Computed values

Calculations on BaAl<sub>2</sub>S<sub>4</sub> (space group P4/nbm) with r2SCAN meta-GGA yield a cell volume per atom of 25.8 A^3/atom.
With PET-OMAD-S (machine-learned potential), we obtain for Mg5Zr3Ta (space group Imm2) a cell volume per atom of 21.6 A^3/atom.
Calculations on Hf<sub>3</sub>Ti<sub>5</sub>Co<sub>4</sub>Au<sub>4</sub> (space group Cm) with r2SCAN meta-GGA yield a cell volume per atom of 16.2 A^3/atom.
Calculations on ZnGa2Se2S2 (space group P-42m) with r2SCAN meta-GGA yield a cell volume per atom of 22.3 A^3/atom.
In experiments on FePt3 (Pm-3m), the volume is 14.42 Å³/atom (diffraction). Calculations on FePt<sub>3</sub> (space group P6<sub>3</sub>/mmc) with GGA-PBEsol yield a cell volume per atom of 14.4 A^3/atom.
Calculations on HfCo<sub>2</sub>BGe (space group I4mm) with HISS yield a cell volume per atom of 11.8 A^3/atom.
With SOGGA, we obtain for Cu<sub>3</sub>Au<sub>5</sub>In (space group Imm2) a cell volume per atom of 15.4 A^3/atom.
With PET-OMat-S (machine-learned potential), we obtain for Mn3Ni2 (space group P4/mmm) a cell volume per atom of 12.3 A^3/atom.